First-principles data

When the potassium copper thorium sulfide K3Cu3Th2S7 in Cmcm, no. 63 is calculated with BLYP, the volume is 25.8 A^3/atom. When K3Cu3Th2S7 (Pbcn) is measured, the volume is 23.32 Å³/atom (273 K, diffraction).
When the cesium silver telluride CsAg5Te3 in P42/mnm, no. 136 is calculated with B3LYP, the ΔHf is -0.42 eV per atom.
We ran BLYP on C15 ZrFe2 in Fd-3m and found that its volume is 15.0 A^3/atom. Measurements on it find a volume of 14.83 Å³/atom (diffraction).
When CoPS3 in C2/m is calculated with BEEF-vdW, the ΔHf is -0.21 eV per atom.
We ran LAK on Na2Ti2As2O in I4/mmm, no. 139 and found that its volume is 18.2 A^3/atom.
When Li3NiCoMnO6 in C2 is calculated with optB88-vdW, the net magnetic moment μ is 0.08 μB/atom.
When Cs3Bi2I6Cl3 in P-3m1, no. 164 is calculated with r²SCAN, the ΔHf is -1.31 eV per atom.
When spinel CdCr2S4 (structure relaxed with r2SCAN+rVV10) is calculated with HSE (remark: on the structure from r²SCAN+rVV10), the electronic dielectric constant is 7.32. When it is measured, the electronic permittivity is 7.84 (295 K, infrared reflectance).
We ran r²SCAN on Ruddlesden-Popper Ba2ZrS4 and found that its ΔHf is -2.22 eV per atom.
We ran vdW-DF3-opt2 on rutile-type NiF2 and found that its bulk modulus B is 119 GPa. Experimentally, NiF2 (P42/mnm) has a bulk modulus of 119 GPa.
We ran B3LYP on monazite LaPO4 (remark: of the electrons alone, at long wavelengths) and found that its index of refraction is 1.77 and its optical birefringence is 0.0587. As measured, it has a refractive index of 1.787 (monazite, at 589 nm, middle principal value).
We ran revPBE on L21 Pd2TiIn and found that its ΔHf is -0.55 eV per atom.
When the cesium mercury sulfide Cs2Hg3S4 in Ibam, no. 72 is calculated with r2SCAN+D4, the ΔHf is -0.73 eV per atom.
When the calcium magnesium silicide CaMgSi in Pnma, no. 62 is calculated with HSE06+D3, the Debye characteristic temperature is 541 K.
We ran RPBE on cassiterite (SnO2) and found that its ΔHf is -1.43 eV per atom. Experiment gives SnO2 (P42/mnm) a formation enthalpy of -581 kJ/mol, or -2.01 eV/atom (cassiterite, 298 K).
We ran RPA on zinc-blende BP in F-43m (on the r2SCAN structure) and found that its bulk modulus B is 171 GPa. Experiment gives it a bulk modulus of 173 GPa (zinc blende, elastic measurements).
We ran revTPSS on the lanthanum zirconium sulfide La2ZrS5 in Pnma, no. 62 and found that its theoretical Eg^dir is 1.14 eV.
When SrB4O7 in Pmn21, no. 31 is calculated with GGA-PBE, the ΔHf is -2.59 eV per atom. Experiment gives it a formation enthalpy of -3332.6 kJ/mol (orthorhombic, 298 K).
We ran r2SCAN-L on orthorhombic PdSe2 (remark: without LO-TO splitting) and found that its highest phonon wavenumber at q = 0 (without LO–TO splitting) is 255 cm^-1. Experiment gives it a highest zone-centre phonon of 271.5 cm⁻¹ (orthorhombic puckered pentagonal layered, 300 K, Raman).
When MgO in Fm-3m is calculated with LDA, the bulk modulus B is 173 GPa. When it is measured, the bulk modulus is 162.2 GPa (298 K, isothermal).
We ran AFQMC on K2NiF4-type Sr2TiO4 (with r2SCAN cell and atomic positions) and found that its binding energy per atom relative to free atoms is 5.99 eV per atom.
When the praseodymium arsenide PrAs in Fm-3m, no. 225 is calculated with SCAN, the lattice constant a is 6.078 Å. Experiment gives PrAs (Fm-3m) a = 6 Å (NaCl type (B1)).
We ran PBE+D3 on the gallium bromide GaBr3 in P21/c, no. 14 and found that its ΔHf is -0.79 eV per atom. Experiment gives GaBr3 (phase not stated) a formation enthalpy of -0.951 eV/atom (298 K).
We ran revPBE+D3 on RbCaF3 in Pm-3m and found that its volume is 18.4 A^3/atom. Experimentally, it has a volume of 17.56 Å³/atom (diffraction).
We ran MS2 on siderite (FeCO3) in R-3c and found that its aggregate shear modulus is 114 GPa, its E_iso is 278 GPa, its Poisson's ratio of a randomly oriented polycrystal is 0.221, its second-order elastic constant C11 is 400 GPa, its second-order elastic constant C12 is 94.0 GPa and its second-order elastic constant C13 is 96.4 GPa. In the lab, it shows a shear modulus of 51 GPa (siderite), a Poisson's ratio of 0.32 (siderite, isotropic polycrystal average), a C11 of 229 GPa (by Brillouin spectroscopy), a C12 of 112 GPa (by Brillouin spectroscopy) and a C13 of 75 GPa (by Brillouin spectroscopy). In the lab, FeCO3 (siderite, R-3c) shows a Young's modulus of 125 GPa (film, 298 K, average, polycrystalline corrosion scale grown on carbon steel, Vickers micro-indentation).
When alpha-NbO2 in I41/a is calculated with r2SCAN+rVV10, the lattice constant a is 13.692 Å and the unit cell dimension c is 5.984 Å. When NbO2 (I41/a) is measured, a = 13.698, c = 5.976 Å (diffraction).
When zinc-blende MgS is calculated with vdW-DF-cx, the lattice constant a is 5.673 Å. As measured, MgS (F-43m) has a = 5.62 Å (zincblende).
When CaAlSiN3 in Cc, no. 9 is calculated with r²SCAN, the volume is 11.7 A^3/atom.
When Cs2AgInCl6 double perovskite in Fm-3m is calculated with PBE0, the volume is 29.7 A^3/atom. Experiment gives it a volume of 28.68 Å³/atom (213 K, diffraction).
When the rhodium oxide Rh2O3 in R-3c, no. 167 is calculated with PET-MAD (a learned potential that was trained on r2SCAN), at its own relaxed structure and not DFT's, the volume is 10.6 A^3/atom.
We ran r²SCAN on diaspore (AlO(OH)) and found that its second-order elastic constant C33 is 262 GPa, its second-order elastic constant C44 is 101 GPa and its second-order elastic constant C66 is 134 GPa.
When orthorhombic YFeO3 in Pnma is calculated with HSEsol (remark: in its own antiferromagnetic order), the net magnetic moment μ is 0.00 μB/atom.